At the DFT (r2SCAN) level, Cu₂InO₄ (space group I4₁/a) shows a unit-cell edge length a of 5.496 angstrom, a cell parameter along the c axis of 9.534 angstrom, a theoretical density of 7.055 g/cm3 and a mean NN distance of 1.921 angstrom.
According to DFT (r2SCAN), CaRh₂GaSi (space group I4mm) (at 5 GPa) has a unit-cell edge length a of 4.103 angstrom, a cell parameter along the c axis of 9.911 angstrom, a theoretical density of 6.840 g/cm3 and a mean NN distance of 2.513 angstrom.
At the r2SCAN+D3(BJ) level, InTe (space group R3m) (-4.5% biaxial strain in the (0001) plane) shows a unit-cell edge length a of 4.123 angstrom, a cell parameter along the c axis of 27.59 angstrom, a theoretical density of 5.946 g/cm3, a mean NN distance of 2.787 angstrom, a minimum distance from Te to its nearest neighbors of 2.804 angstrom and a longest Te–X distance (X = first-shell neighbor) of 2.805 angstrom. As measured, unstrained InTe (I4/mcm) has a density of 6.29 g/cm³ (298 K).
At the DFT (r2SCAN) level, MgTaGe (space group P4/nmm) shows a unit-cell edge length a of 3.986 angstrom, a cell parameter along the c axis of 7.008 angstrom, a theoretical density of 8.286 g/cm3 and a mean NN distance of 2.734 angstrom.
According to DFT (r2SCAN), La₂AsSe (space group P4/mmm) has a unit-cell edge length a of 4.351 angstrom, a cell parameter along the c axis of 6.137 angstrom, a theoretical density of 6.170 g/cm3 and a mean NN distance of 3.068 angstrom.
At the DFT (r2SCAN) level, Ta₃P₅ (space group Cmcm) shows a unit-cell edge length a of 4.925 angstrom, a lattice constant b of 11.40 angstrom, a cell parameter along the c axis of 10.78 angstrom, a theoretical density of 7.655 g/cm3, a mean NN distance of 2.402 angstrom and a minimum distance from Ta to its nearest neighbors of 2.463 angstrom.
According to DFT (r2SCAN), In2GaP3 (space group I-4m2) (-0.75% biaxial strain in the (001) plane) has a unit-cell edge length a of 4.029 angstrom, a cell parameter along the c axis of 17.48 angstrom, a theoretical density of 4.594 g/cm3, a mean NN distance of 2.463 angstrom, a minimum distance from Ga to its nearest neighbors of 2.397 angstrom and a longest Ga–X distance (X = first-shell neighbor) of 2.397 angstrom.
At the DFT-PBEsol level, WMo3N4 (space group P3m1) shows a unit-cell edge length a of 2.914 angstrom, a cell parameter along the c axis of 12.53 angstrom, a theoretical density of 9.511 g/cm3 and a mean NN distance of 1.975 angstrom.
At the r2SCAN+rVV10 level, CoC₂N₂S₂ (space group C2/m) (at 1.5 GPa) shows a unit-cell edge length a of 10.48 angstrom, a lattice constant b of 3.615 angstrom, a cell parameter along the c axis of 5.835 angstrom, a theoretical density of 2.721 g/cm3, a mean NN distance of 1.415 angstrom and a minimum distance from S to its nearest neighbors of 1.638 angstrom. Measurements on CoC2N2S2 (C2/m) at ambient pressure find a density of 1.955 g/cm³. Measurements on CoC2N2S2 (C2/m) find a = 10.612, b = 3.709, c = 6.14 Å (1.5 K, neutron powder diffraction, on the paper's own axes).
According to r2SCAN+D3(BJ), zirconium molybdate (space group C2/m) has a unit-cell edge length a of 9.808 angstrom, a lattice constant b of 6.001 angstrom, a theoretical density of 4.236 g/cm3, a mean NN distance of 1.786 angstrom and an interaxial angle β in the conventional cell of 94.13 deg. Experimentally, ZrMo2O8 (monoclinic, C2/c) has a density of 4.771 g/cm³ (powder, X-ray density, X-ray diffraction).
According to DFT (r2SCAN), TaVTi4Ga2 (space group I4/mmm) (-1% biaxial strain in the (001) plane) has a unit-cell edge length a of 5.920 angstrom, a cell parameter along the c axis of 7.278 angstrom, a theoretical density of 7.327 g/cm3, a mean NN distance of 2.773 angstrom, a minimum distance from Ga to its nearest neighbors of 2.773 angstrom and a longest Ga–X distance (X = first-shell neighbor) of 2.960 angstrom.
At the DFT (r2SCAN) level, MnCoPtNi (space group Pmmm) (ε_biax = -1.5% in the (001) plane) shows a unit-cell edge length a of 3.715 angstrom, a lattice constant b of 3.686 angstrom, a cell parameter along the c axis of 3.709 angstrom, a theoretical density of 12.02 g/cm3, a mean NN distance of 2.615 angstrom and a minimum distance from Co to its nearest neighbors of 2.615 angstrom.